Calculated properties

- HoCCl6 (space group P63/m): r2SCAN+rVV10 (remark: 4f moments left out) magnetic moment 0.0 Bohr magnetons per atom
- BaInSi2Y3 (space group No. 59): DFT-PBEsol magnetic moment 0.0 Bohr magnetons per atom
- Al2LaV (space group No. 51): DFT-r2SCAN magnetic moment 0.1 Bohr magnetons per atom
- wurtzite AlSb: r2SCAN+rVV10 magnetic moment 0.0 Bohr magnetons per atom
- K3LiMgMn2Zn7InP9 (space group Cm): DFT-r2SCAN magnetic moment 0.0 Bohr magnetons per atom
- AuCsKPb3RbSn (space group No. 7): DFT-r2SCAN magnetic moment 0.0 Bohr magnetons per atom
- AlFeMn2 (space group No. 44): DFT-r2SCAN magnetic moment 0.0 Bohr magnetons per atom
- AlNbZr (space group No. 65): DFT-r2SCAN magnetic moment 0.0 Bohr magnetons per atom
- Au3Bi2Cs3 (space group No. 64): DFT-r2SCAN magnetic moment 0.0 Bohr magnetons per atom
- ScMoN2 (space group P-4m2): DFT-r2SCAN magnetic moment 0.0 Bohr magnetons per atom
- SnNbF6 (space group P-1): HSE06+D3 (remark: the magnetic order is undecided) magnetic moment 0.1 Bohr magnetons per atom
- GeNbO6Sc (space group No. 30): DFT-r2SCAN magnetic moment 0.0 Bohr magnetons per atom
- Fe3Ga3Ge4 (space group Im-3m): DFT-r2SCAN magnetic moment 0.0 Bohr magnetons per atom
- MnFeCoSi (space group F-43m): DFT-r2SCAN magnetic moment 1.0 Bohr magnetons per atom [measured: saturation moment per atom 1.012 μB (5 K, SQUID magnetometry)]
- Hf4Li6Na6S18Ti3 (space group No. 2): DFT-r2SCAN (remark: the magnetic order is undecided) magnetic moment 0.1 Bohr magnetons per atom
- Mn3NiY2 (space group No. 166): DFT-r2SCAN magnetic moment 0.0 Bohr magnetons per atom
- CrNb8O7Ti (space group No. 123): DFT-r2SCAN (remark: the magnetic order is undecided) magnetic moment 0.0 Bohr magnetons per atom
- LaYIrO5 (space group Cm): DFT-r2SCAN magnetic moment 0.0 Bohr magnetons per atom
- AlHfO6V (space group No. 11): DFT-r2SCAN magnetic moment 0.0 Bohr magnetons per atom
- SnSiP2 (space group P212121): r2SCAN+rVV10 magnetic moment 0.0 Bohr magnetons per atom
- beta-GeSe2 (space group P21/c): r2SCAN+rVV10 magnetic moment 0.0 Bohr magnetons per atom
- BNiPd (space group No. 31): DFT-r2SCAN magnetic moment 0.0 Bohr magnetons per atom
- BiNbO5Sr (space group No. 33): DFT-r2SCAN magnetic moment 0.0 Bohr magnetons per atom
- IrRu3 (space group No. 166): DFT-r2SCAN magnetic moment 0.0 Bohr magnetons per atom